Within RPBE, Cs4Ge(P2Se6)2 (Pca21) (remark: it relaxed far from the starting structure) is found to have an a of 16.067 Å, a b-axis lattice constant of 8.446 Å and a lattice parameter c of 26.213 Å. Experimentally, Cs4Ge(P2Se6)2 (Pca21) has a = 14.327, b = 7.62, c = 24.63 Å (293 K, diffraction, on the paper's own axes).

Within optB86b-vdW, RbTbSe₂ (R3̄m) is found to have an a of 4.208 Å and a lattice parameter c of 23.715 Å. Measurements on RbTbSe2 (R-3m) find a = 4.22, c = 23.631 Å (153 K, diffraction).

Within r²SCAN0, Y3Ga5O12 (Ia-3d) is found to have an a of 12.208 Å. As measured, Y3Ga5O12 (Ia-3d) has a = 12.273 Å.

Within r²SCANh, cubic perovskite CsCaCl₃ is found to have an a of 5.407 Å. When it is measured, a = 5.396 Å (perovskite).

cyanospinel K₂Zn(CN)₄ was studied in BLYP, where its a equals 12.832 Å. When it is measured, a = 12.54 Å (spinel).

Within BLYP, cubic Y2O3 (Ia-3) is found to have an a of 10.756 Å. In the lab, it shows a = 10.6 Å (bixbyite, phase in directionally solidified NiO-Y2O3 eutectic, X-ray diffraction).

Within optB86b-vdW, LiFePO4 (Pnma) is found to have an a of 10.266 Å, a b-axis lattice constant of 6.000 Å and a lattice parameter c of 4.690 Å. As measured, it has a = 10.324, b = 6.004, c = 4.694 Å (olivine, powder, Pnma setting, X-ray diffraction, on the paper's own axes).

CaV₂O₆ (C2/m) was studied in SCAN, where its a equals 9.993 Å, its b-axis lattice constant equals 3.631 Å, its lattice parameter c equals 7.110 Å and its β angle equals 103.84 °. Experimentally, it has a = 10.049, b = 3.671, c = 7.033 Å (powder XRD, on the paper's own axes).

Within HSE06+D3, KZn₄(BO₃)₃ (P2/c) is found to have an a of 6.839 Å, a b-axis lattice constant of 4.973 Å, a lattice parameter c of 12.452 Å and a β angle of 92.53 °.

Within LAK, half-Heusler HoNiSb is found to have an a of 6.380 Å. When it is measured, a = 6.29 Å (diffraction).

Within r2SCAN, beta′-Ni₂TiAl is found to have an a of 5.847 Å. As measured, it has a = 5.86 Å (L2_1).

cubic perovskite KNiF₃ was studied in rev-vdW-DF2, where its a equals 4.013 Å. As measured, it has a = 4.012 Å.

SrHI₃O₉ (P2₁/c) was studied in SCAN, where its a equals 7.031 Å, its b-axis lattice constant equals 15.993 Å, its lattice parameter c equals 7.338 Å and its β angle equals 93.12 °.

CsLu₇S₁₁ (Cmce) was studied in HSE06, where its a equals 15.344 Å, its b-axis lattice constant equals 13.429 Å and its lattice parameter c equals 18.906 Å. Experimentally, it has a = 15.228, b = 13.357, c = 18.777 Å (293 K, diffraction, on the paper's own axes).

CeTe₃ (Cmcm) was studied in HSE06+D3, where its a equals 4.289 Å, its b-axis lattice constant equals 25.428 Å and its lattice parameter c equals 4.291 Å. In the lab, it shows b = 26.02 Å (single crystal, X-ray diffraction, on the paper's own axes).

Mn3Ta2O8 (I41/a) was studied in MS2, where its a equals 11.220 Å and its lattice parameter c equals 9.775 Å. In experiments on it, a = 11.213, c = 9.772 Å (tetragonal anion-deficient fluorite-related, single crystal, 100 K, single-crystal XRD).